Computed values

formula  space group  case  method  remark  result  experiment
K2NiF4-type dicalcium silicate  -  -  SevenNet-l3i5 (machine-learned potential)  -  V/N 10.9 A^3/atom  Ca2SiO4 (P21/c): volume 12.38 Å³/atom (diffraction)
intermetallic ScZn2Al  No. 123  lattice parameters set to ScZn2Ga values  r²SCAN  -  density of states within about 0.2 eV of the Fermi energy 0.567 states/eV per atom; Fermi velocity averaged over the Fermi surface 5.842 10⁵ m/s; directionally averaged bare plasma frequency 6.269 eV; free-carrier plasma energy in the ab plane 6.220 eV; intraband plasma frequency ω_p (E ∥ c) 6.364 eV; ρ_0λ averaged over transport directions 8.966 10⁻¹⁶ Ω m²  -
ordered MgSi0.5Ge0.5As2  No. 82  -  GGA-PBEsol  -  Debye characteristic temperature from elastic data 297.8 K  -
sodium lithium arsenide NaLi2As  No. 225  -  vdW-DF-cx  -  compression modulus 31 GPa  -
yttrium niobium phosphide YNbP2  No. 166  -  DFT-LDA  -  formation energy from the elements -1.24 eV per atom  -
lithium thallium aluminum chloride LiTl2AlCl6  No. 225  -  GGA-PBEsol  without LO-TO splitting  highest Γ-point phonon frequency 356 cm⁻¹  -
La2AlCd  P4/mmm  -  GGA-PBEsol  -  Debye characteristic temperature from elastic data 206.6 K  -
cesium rubidium magnesium bromide CsRb2MgBr5  No. 71  (100) biaxial strain, ε = -1.5%  r2SCAN+D3(BJ)  -  computed VBM–CBM gap 4.56 eV  -
Ga2Al2BAs5  R3m  +0.5% biaxial strain in the (10-10) plane  GGA-PBEsol  -  strain energy 0.520 meV per atom; average in-plane stress (σ_xx + σ_yy)/2 (tensile > 0) 0.791 GPa  -
B2CS  No. 122  -  GGA-PBEsol  -  V/N 8.7 A^3/atom  -
titanium copper germanide Ti2CuGe  No. 123  lattice parameters set to Ti2CuSn values  HSE  without LO-TO splitting  highest Γ-point phonon frequency 282 cm⁻¹  -
ordered Cd0.5Zn0.5Se  No. 122  -  GGA-PBEsol  -  formation energy from the elements -0.62 eV per atom  -
hafnium zirconium sulfide Hf2ZrS6  No. 162  -  r2SCAN+rVV10  -  computed VBM–CBM gap 1.26 eV  -
BiSbNb2O8  No. 2  -  HSE  doubtful: it includes the strain energy of another functional's geometry  alloy formation enthalpy from the P-1 parent compounds BiNbO4 and SbNbO4 -6.072 meV per atom  -
yttrium silver telluride YAgTe2  No. 156  -  r2SCANh  -  computed direct gap E_g,dir 2.409 eV  -
TaSb2 (tantalum diantimonide)  No. 129  -  HISS  -  density of states within about 0.2 eV of the Fermi energy 0.439 states/eV per atom  -
sodium cerium osmium hydride NaCeOsH6  No. 216  at 8 GPa  HSE  -  V/N 9.6 A^3/atom  -
sodium beryllium arsenide NaBeAs  No. 194  lattice parameters set to NaBeSb values  DFT-LDA  -  computed VBM–CBM gap 1.22 eV  -
Hf2ZrVZn2Ga2  No. 21  -  GGA-PBEsol  -  V/N 16.5 A^3/atom  -
VIrCo  P63/mmc  +1.5% biaxial strain in the (0001) plane  PBEsol+DMFT  -  largest local d moment surviving at long times in the paramagnet 0.180 μB; max. instantaneous d moment 1.847 μB; m*/m_band 1.289  -
HgZn3S4  R3m  -  GGA-PBEsol  -  lowest zone-center optical phonon frequency (negative if imaginary) 29.22 cm⁻¹; mean phonon thermal conductivity κ_ph at a temperature of 300 K 3.231 W m-1 K-1; lattice thermal conductivity perpendicular to the c axis at room temperature 4.225 W m-1 K-1; isotopically pure lattice thermal conductivity κ_pure at room temperature, averaged over x, y and z 3.372 W m-1 K-1  -
Sr4SbTe2Cl  No. 139  +2.4% (100) biaxial strain, out-of-plane dimension fixed  DFT-LDA  -  computed VBM–CBM gap 1.19 eV  -
intermetallic HfTiMoNi  No. 216  -  GGA-PBEsol  -  elastic stiffness coefficient c44 73.46 GPa; directionally averaged bare plasma frequency 3.397 eV; ρ_0λ averaged over transport directions 16.89 10⁻¹⁶ Ω m²; ν_VRH 0.307; polycrystalline longitudinal sound velocity 5.198 km/s; v_t (polycrystal) 2.743 km/s  -
CoPdNi4  Cmmm  +2.25% biaxial strain in the (001) plane, other dimensions held  HSE  doubtful: the cell isn't fully relaxed  density of states within about 0.2 eV of the Fermi energy 0.374 states/eV per atom; spin polarization ratio near the Fermi energy -46.75 %; highest spin magnetic moment among all atomic sites 2.423 μB; average in-plane stress (σ_xx + σ_yy)/2 (tensile > 0) 4.376 GPa  -